Formula  Symmetry  System  expt.  Functional  Remark  V/N [Å3/atom]
M-fergusonite lutetium niobate  -  +4.5% biaxial strain in the (001) plane  -  MACE-MPA-0 (machine-learned potential)  -  12.5
K<sub>3</sub>TeO<sub>4</sub>F  P-43m  -  -  PET-OMat-S (machine-learned potential)  -  21.2
Zn<sub>12</sub>ZrHfY<sub>2</sub>  P-6m2  -  -  MACE-MPA-0 (machine-learned potential)  -  17.4
Ag7Cu  Fmmm  -  -  DFT-PBEsol  -  16.1
Ru7Co  R-3m  -  -  DFT-r2SCAN  doubtful  13.8
beryllium sulfide  P-3m1  -  -  rev-vdW-DF2  -  15.7
HfZr4C4O  I4/mmm  -  -  N12  -  12.3
Cr<sub>3</sub>K<sub>2</sub>CsTe<sub>6</sub>  C2/m  spins alternating (100) planes  -  DFT-PBEsol  -  29.1
AgPt<sub>7</sub>  Fm-3m  -  -  r2SCAN+rVV10  -  15.2
Ag<sub>3</sub>Ni<sub>4</sub>Co  P4mm  -  -  EAM (force field)  -  13.6
Al<sub>2</sub>InGaN<sub>4</sub>  C2/m  -0.75% uniaxial strain along [001]  -  DFT-PBEsol  -  9.6
TaRuPt4  F-43m  -  -  SevenNet-0 (machine-learned potential)  -  16.6
PtCoNi14  Amm2  -  -  EAM (force field)  -  11.1
ordered Ta<sub>0.5</sub>Nb<sub>0.5</sub>Pd<sub>2</sub>  Cmmm  -1% biaxial strain in the (001) plane  -  DFT-HSE06  -  15.5
ordered Pb2CdTe0.5S0.5Se2  C2, #5  under biaxial strain of +0.8% in the (100) plane  -  DFT-r2SCAN  -  28.1
NiPd<sub>3</sub>Ti<sub>2</sub>Ge<sub>3</sub>  Amm2  -2.25% biaxial strain in the (001) plane  -  PET-MAD-S 1.6 (machine-learned potential)  -  14.8
Ag5PdAl9  R3  -  -  DFT-r2SCAN  -  17.3
Ag<sub>2</sub>Ba<sub>3</sub>P<sub>4</sub>  C2/m  -  -  DFT-r2SCAN  -  25.3
Co3Ni5  P4/mmm  -  -  DFT-r2SCAN  -  10.6
Al<sub>2</sub>Tl<sub>4</sub>MgCa<sub>2</sub>  P-1  P-1 order with 67% unlike pairs  -  DFT-PBEsol  -  24.7
NbTi<sub>5</sub>  Amm2  -2% uniaxial strain along [001]  -  DFT-r2SCAN  -  17.3
Li2PbSnO4  P-6m2  -  -  DFT-PBEsol  -  14.3
In<sub>3</sub>VTi<sub>4</sub>  I4/mmm  +1% uniaxial strain along [100]  -  DFT-HSE06  -  17.8
CrMo<sub>6</sub>Nb  Cmmm  -  -  DFT-PBEsol  -  15.1
Ni<sub>2</sub>CoRuSi<sub>8</sub>  R-3m  at 9 GPa  -  HISS  -  12.4
BaCuSO  Pmmm  -0.75% uniaxial strain along [001]  -  vdW-DF3-opt2  -  19.9
BaGa2B2O7  R32  -  BaGa2B2O7 (Cmcm): volume = 12.36 Å³/atom (diffraction)  DFT-HSE06  -  15.7
C<sub>2</sub>H<sub>4</sub>FNS  P-1  at 2 GPa  -  DFT (LDA)  doubtful: this method may have relaxed the cell to another structure than the given one  8.9
MnCoFe6Pt2Ni6  Cm  -  -  DFT-PBEsol  -  11.5
Ca2Au4AgSn3  P-4m2  -  -  PET-OMat-S (machine-learned potential)  -  24.3
ordered Hf<sub>0.5</sub>Zr<sub>0.5</sub>O<sub>2</sub>  P-4m2  +1.2% biaxial strain in the (001) plane  -  DFT-r2SCAN  -  11.3
Ag<sub>2</sub>Ca  Imma  +1% biaxial strain in the (001) plane  unstrained Ag2Ca (Imma): volume = 23.05 Å³/atom (diffraction)  DFT-r2SCAN  -  23.3